[PBEsol+D3(BJ)] AgNCO (space group Cm): ΔE relative to the Cmcm configuration = 10.15 meV per atom
[PBEsol] ordered Hf0.5Zr0.5Nb2MoC3 (space group Pm): DOS near EF (about ±0.4 eV) = 0.440 states/eV per atom
[LDA] tetraiodomethane (space group I-42m), -1.6% [110] uniaxial strain: cell volume per atom = 32.3 A^3/atom
[HSE06+D3(BJ)] NbMo2Se4Te2 (space group P-6m2): net magnetic moment μ = 0.11 μ_B/atom
[PBEsol] Ni2Cu4Al7Sn (space group Pm): cell volume per atom = 14.2 A^3/atom
[PBEsol] La6Sn3Se2 (space group I4/mmm): DOS near EF (about ±0.4 eV) = 0.690 states/eV per atom
[SevenNet-l3i5 (machine-learned potential)] Au12Pb3Sb (space group Fmm2): lowest q = 0 optical phonon frequency ν_opt (minus sign if imaginary) = 16.85 1/cm
[PBEsol] Na2MgGeS4 (space group I-42m): cell volume per atom = 20.1 A^3/atom
[r²SCAN] Ga2Se2Te (space group I4_1md), -0.5% (100) biaxial strain: cell volume per atom = 28.9 A^3/atom [observed: unstrained Ga2Se2Te (I41md): volume = 28.26 Å³/atom (diffraction)]
[rev-vdW-DF2] platinum ditelluride (space group Pnma): cell volume per atom = 25.4 A^3/atom [observed: PtTe2 (P-3m1): volume = 24.43 Å³/atom (diffraction)]
[SevenNet-l3i5 (machine-learned potential)] Zr4SnC2Se (space group P-6m2), -2.25% biaxial strain in the (0001) plane: cell volume per atom = 17.0 A^3/atom
[rev-vdW-DF2] TaTi2S2Se4 (space group P3m1): calculated bandgap = 0.00 eV
[r²SCAN] SrCu2GeSb2 (space group P-3m1), -2% (0001) biaxial strain: a-axis lattice constant = 4.434 Å, lattice constant c = 7.950 Å, mass per unit volume = 6.511 g/cm^3, mean nearest-neighbor separation = 2.777 Å, distance from strontium to the closest atom in its first coordination shell = 3.339 Å, maximum first-shell bond length around strontium = 3.975 Å
[r2SCAN+D3(BJ)] ZrS2O6 (space group P-3m1): ΔHf = -2.11 eV atom⁻¹
[HISS] Ta3Ti2W3 (space group Immm), +0.8% [001] uniaxial strain: DOS near EF (about ±0.2 eV) = 0.658 states/eV per atom, strain energy per atom = 0.861 meV per atom, applied uniaxial stress (σ > 0 for tension) = 1.624 GPa
[r2SCAN+D3(BJ)] ScTaS4 (space group P2/m): GH = 28.75 GPa, isotropic Young's modulus in the Voigt–Reuss–Hill (VRH) scheme = 69.42 GPa, Poisson's ratio (Voigt–Reuss–Hill average) = 0.207
[optB86b-vdW] MnAl2B2 (space group P4/mbm): net magnetic moment μ = 0.07 μ_B/atom
[PBEsol] MnCo2Ga3 (space group P4/mmm) (remark: without LO-TO splitting): highest optical phonon frequency at Γ = 263 1/cm
[r2SCAN+D3(BJ)] CsSbN2 (space group Fd-3m): calculated min. direct gap = 0.566 eV
[AM05] beta-niobium subcarbide, under 6 GPa pressure: DOS near EF (about ±0.2 eV) = 0.438 states/eV per atom
[HSE06] ordered Sn0.5Si0.375Ge0.125 (space group P3m1), -0.75% (0001) biaxial strain: calculated bandgap = 0.82 eV
[r2SCAN+rVV10] Ba2CdZnO2S2 (space group P3m1): compression modulus = 62 GPa
[r²SCAN] In2BiO5 (space group C2/c): cell volume per atom = 14.2 A^3/atom
[PBEsol] Cs4TaSb3N8 (space group P-4): cell volume per atom = 20.3 A^3/atom
[PBEsol] CeSc2In3 (space group P4/mmm): compression modulus = 68 GPa
[r²SCAN] Ge3Si4C3 (space group Cm), under 16 GPa pressure: mass per unit volume = 4.792 g/cm^3, mean nearest-neighbor separation = 1.956 Å, volume change = -11.14 %
[DD-RSH-CAM] carbon diselenide (space group P4_2/mnm): calculated min. direct gap = 4.673 eV
[PBEsol] MgCu2GeTe4 (space group Pmm2): DOS near EF (about ±0.4 eV) = 0.232 states/eV per atom, ΔE relative to the I-42m configuration = 20.64 meV per atom
[PBEsol] orthorhombic CZGS, -1.6% [010] uniaxial strain: electron effective mass = 0.13 m_0
[PBEsol] Ni2GeO4 (space group Fd-3m), -1.5% uniaxial strain along [110]: net magnetic moment μ = 0.57 μ_B/atom
[r²SCAN] Mg3Ga3Si2SbO14 (space group P321): electron effective mass = 0.39 m_0
[PBEsol] MgPb2SnS4 (space group C2/m) (remark: doubtful): average high-frequency dielectric constant = 14.74, mean long-wavelength refractive index = 3.840